First-principles data

Within LDA, Ge2SnMgO4 in P4mm (at 3 GPa) is found to have a cell volume per atom of 13.5 Å³/atom.

Within LDA, rhombohedral CHfNTi in R3m, No. 160 is found to have a cell volume per atom of 10.5 Å³/atom.

orthorhombic CoGeNiSi in Pmc21, No. 26 was studied in PET-OMAD-S (machine-learned potential), where its cell volume per atom equals 12.3 Å³/atom.

Within PBEsol, tetragonal B2NP in P-4m2, No. 115 (external pressure of 2 GPa) is found to have a cell volume per atom of 8.5 Å³/atom.

tetragonal Ga2NP in P-4m2, No. 115 (external pressure of 2 GPa) was studied in PBEsol, where its cell volume per atom equals 15.1 Å³/atom.

ZnSiN2 in R3m was studied in PBEsol, where its cell volume per atom equals 10.4 Å³/atom.

Within PET-OMat-S (machine-learned potential), orthorhombic Al4As3N in Pmm2, No. 25 is found to have a cell volume per atom of 19.5 Å³/atom.

Within rev-vdW-DF2, orthorhombic AlBN2 in Cmm2, No. 35 is found to have a cell volume per atom of 11.7 Å³/atom.

Within PBE+D3(BJ), trigonal Al2SSe3Tl2 in P3m1, No. 156 (-2.4% axial strain in the [1-100] direction) is found to have a cell volume per atom of 25.8 Å³/atom.

orthorhombic HfNbO4 in Cmmm, No. 65 was studied in PBE, where its cell volume per atom equals 12.5 Å³/atom.

When CaMgSi (Pnma) is measured, the volume is 22.68 Å³/atom (100 K, diffraction). Within PBEsol, tetragonal CaMgSi in P4/nmm, No. 129 is found to have a cell volume per atom of 22.8 Å³/atom.

Within r2SCAN, cubic Hf2KLaO6 in Fm-3m, No. 225 (external pressure of 9 GPa) is found to have a cell volume per atom of 13.3 Å³/atom.